DFT results

Q: What does DD-r²SCANH give for O replacing N (site 4 of 5) in ScAl₄N₅ in Cm (substituted fraction x = 1/15)?
A: The calculated largest eigenvalue gap in the neighborhood of the Fermi level is 4.315 eV and the calculated highest occupied to lowest unoccupied eigenvalue gap is 0.000 eV.
Measurements on Sc0.20Al0.80N (wurtzite, P63mc) find a band gap of 5.4 eV (film, optical absorption).

Task: estimate the HSE06+D3 result for a two-dimensional crystal of AlGeTe₃ in P-31m (2 ML).
Answer: calculated E_g^dir 1.920 eV and hole effective mass (harmonic mean over directions) 0.235 m₀

Q: What does HSE06 give for the RuInO₄(010) surface in P2/c (t_film = 11.4 Å) (remark: not the ground state)?
A: The ⟨d_NN⟩ is 1.926 Å, the separation of the film's two opposite outermost atomic planes is 10.03 Å and the shortest nearest-neighbor distance is 1.853 Å.

Task: estimate the r²SCAN result for the TaPd₂Zn(110) surface in P4/mmm (t_film = 4.0 Å).
Answer: E_surf 2.03 J/m2

Task: estimate the r²SCAN result for the Ti₃C(100) surface in Immm (t_film = 9.1 Å).
Answer: ⟨d_NN⟩ 2.069 Å, separation of the film's two opposite outermost atomic planes 8.071 Å and shortest nearest-neighbor distance 2.005 Å

Task: estimate the PBEsol result for V₅Cr in P6₃/mmc.
Answer: enthalpy of formation 0.06 eV per atom

Q: What does HSE06 give for CaFeCoC2 in I-4m2?
A: The bulk modulus B is 147 GPa.

Task: estimate the r²SCAN0 result for I substituting for S (site 1 of 2) in GaPO2S2 in P1 (1 in 12).
Answer: calculated highest occupied to lowest unoccupied eigenvalue gap 2.574 eV, total spin moment per cell 1 Bohr magnetons and highest spin moment of any atom 0.250 Bohr magnetons

Task: estimate the LDA result for W7Mo in Im-3m.
Answer: electronic density of states near the Fermi level (within about 0.4 eV) 0.510 states/eV per atom

Q: What does PBEsol give for Co replacing W in BaWO₄ in C2/c (substituted fraction x = 1/4) (remark: doubtful)?
A: The energy of substitution is 8.15 eV.

Q: What does PBEsol give for FeCo₂Pt₅Ni₂ in P2/m?
A: The enthalpy of formation is -0.11 eV per atom.

Task: estimate the PET-OMat-S (machine-learned potential) result for V₂MoB₄ in Immm.
Answer: polycrystalline shear modulus in the Voigt-Reuss-Hill approximation 198.4 GPa, Hill-averaged Young's modulus 480.0 GPa, ν_H 0.209, speed of sound (longitudinal, polycrystalline) 9.193 km s⁻¹, isotropic aggregate V_S 5.573 km s⁻¹ and elastic Debye temperature θ_D 883.1 K

Task: estimate the HSE06 result for Ta₄CoP in I422.
Answer: electronic density of states near the Fermi level (within about 0.4 eV) 0.348 states/eV per atom

Task: estimate the HSE06 result for Ga₂Te₅ in I4/m.
Answer: lattice parameter along the a axis 8.124 Å and lattice constant c 6.921 Å
Experiment gives Ga2Te5 (I4/m) a = 7.913, c = 6.848 Å (tetragonal).

Task: estimate the vdW-DF2 result for the VRuGa(110) surface in I4mm (t_film = 10.6 Å).
Answer: electronic density of states near the Fermi level (within about 0.2 eV) 0.759 states/eV per atom

Q: What does PBEsol give for the (110) surface of Cr4Rh4Ni5 in I4/m (6.5 Å film)?
A: The net magnetization is 0.43 μB per atom.